First-principles data

PBEsol predicts that WRu2Zn (#225) (under an applied pressure of 5 GPa) has a lowest q = 0 optical phonon frequency ν_opt (minus sign if imaginary) of 145.4 cm⁻¹. vdW-DF-C09 predicts that NaOsF6 (#166) has a lowest q = 0 optical phonon frequency ν_opt (minus sign if imaginary) of -67.02 cm⁻¹. PBEsol gives Co2Fe (C2/c) (-1.2% uniaxial strain along [010]) a lowest q = 0 optical phonon frequency ν_opt (minus sign if imaginary) of 103.0 cm⁻¹. r2SCAN gives CaCdGe (#129) a lowest q = 0 optical phonon frequency ν_opt (minus sign if imaginary) of 82.49 cm⁻¹. r2SCAN predicts that In3AlAs2Sb2 (#25) (+2% strain applied along the [010] axis) has a lowest q = 0 optical phonon frequency ν_opt (minus sign if imaginary) of 38.48 cm⁻¹. PBEsol gives CaNi3B (#99) a lowest q = 0 optical phonon frequency ν_opt (minus sign if imaginary) of 171.8 cm⁻¹. r²SCAN+rVV10 predicts that Ni4TeS3 (#6) has a lowest q = 0 optical phonon frequency ν_opt (minus sign if imaginary) of 73.09 cm⁻¹. MACE-MPA-0 (machine-learned potential) gives In3Bi2 (#164) (fixed In3Sb2 cell) a lowest q = 0 optical phonon frequency ν_opt (minus sign if imaginary) of 32.94 cm⁻¹. HSE06 gives lead diselenide (#205) a lowest q = 0 optical phonon frequency ν_opt (minus sign if imaginary) of 17.76 cm⁻¹. r²SCAN+D4 gives RbCl2 (I4/mmm) (on the lattice of CsCl2) a lowest q = 0 optical phonon frequency ν_opt (minus sign if imaginary) of 23.65 cm⁻¹, an average high-frequency dielectric constant of 2.706, a directionally averaged long-wavelength refractive index of 1.645 and a birefringence Δn (ne − no) of 0.605. PET-OMat-S (machine-learned potential) gives CaAuGe (#187) (fixed BaAuGe cell) a lowest q = 0 optical phonon frequency ν_opt (minus sign if imaginary) of 25.86 cm⁻¹. PBEsol gives YRu2Ga3 (P6/mmm) a lowest q = 0 optical phonon frequency ν_opt (minus sign if imaginary) of 63.68 cm⁻¹, a phonon resistivity ρph perpendicular to c at room temperature of 63.29 micro-ohm cm, a c-axis ρe-ph at room temperature of 39.77 micro-ohm cm, an EPC constant λ of 0.746 and a mean free path le of conduction electrons at room temperature of 3.188 nm. PET-OMAD-S (machine-learned potential) gives NaLiTeO4 (I-4) (+2.4% uniaxial strain along [110]) a lowest q = 0 optical phonon frequency ν_opt (minus sign if imaginary) of 133.0 cm⁻¹. r2SCAN predicts that α-tellurium dioxide (+2.4% strain applied along the [100] axis) has a lowest q = 0 optical phonon frequency ν_opt (minus sign if imaginary) of 60.81 cm⁻¹, an average high-frequency dielectric constant of 4.996 and a directionally averaged long-wavelength refractive index of 2.235. In experiments on unstrained TeO2 (P41212), the refractive index is 2.35. In experiments on unstrained TeO2 (alpha, tetragonal paratellurite, P41212), the electronic permittivity is 5.38 (single crystal, along c, 300 K, FT-IR reflectance). PBEsol predicts that Ti3Pt (Pm-3n) (-2% biaxial strain in the (111) plane) has a lowest q = 0 optical phonon frequency ν_opt (minus sign if imaginary) of 116.3 cm⁻¹. r2SCAN predicts that CsMgP (#129) has a lowest q = 0 optical phonon frequency ν_opt (minus sign if imaginary) of 59.50 cm⁻¹, an isotropic average of the lattice thermal conductivity tensor at room temperature of 3.378 W/m-K, an in-plane (⊥ c) lattice thermal conductivity at room temperature of 4.540 W/m-K and a Tr(κL)/3 at room temperature with zero isotopic mass variance of 3.413 W/m-K. PET-OMat-S (machine-learned potential) gives FeNi2Cu (P4/mmm) a lowest q = 0 optical phonon frequency ν_opt (minus sign if imaginary) of 147.0 cm⁻¹. rVV10 predicts that epsilon-indium monoselenide (+2.4% strain applied along the [0001] axis) (remark: doubtful: differences from other cells or methods may come from unequal k-meshes, smearings or other settings) has a lowest q = 0 optical phonon frequency ν_opt (minus sign if imaginary) of 15.44 cm⁻¹. SevenNet-l3i5 (machine-learned potential) predicts that Ca2ZrTiN4 (#99) has a lowest q = 0 optical phonon frequency ν_opt (minus sign if imaginary) of 93.18 cm⁻¹. PBEsol predicts that AgCoP (#216) (fixed RhCoP cell) has a lowest q = 0 optical phonon frequency ν_opt (minus sign if imaginary) of 239.3 cm⁻¹. MACE-MPA-0 (machine-learned potential) gives Hg4ZnSSe4 (#160) a lowest q = 0 optical phonon frequency ν_opt (minus sign if imaginary) of 17.64 cm⁻¹. PBEsol predicts that 3R-copper aluminum oxide has a lowest q = 0 optical phonon frequency ν_opt (minus sign if imaginary) of 152.2 cm⁻¹, an isotropic average of the lattice thermal conductivity tensor at room temperature of 61.43 W/m-K, an in-plane (⊥ c) lattice thermal conductivity at room temperature of 55.17 W/m-K, a lattice thermal conductivity in the c direction at room temperature of 73.94 W/m-K and a Tr(κL)/3 at room temperature with zero isotopic mass variance of 62.31 W/m-K. As measured, CuAlO2 (R-3m) has a thermal conductivity of 3.5 W/(m K) (delafossite, 298 K). r2SCAN gives LaAgSi (#109) (-1.2% biaxial strain parallel to (001)) a lowest q = 0 optical phonon frequency ν_opt (minus sign if imaginary) of 72.82 cm⁻¹. LDA predicts that Pd3Al (Pm-3m) has a lowest q = 0 optical phonon frequency ν_opt (minus sign if imaginary) of 131.3 cm⁻¹.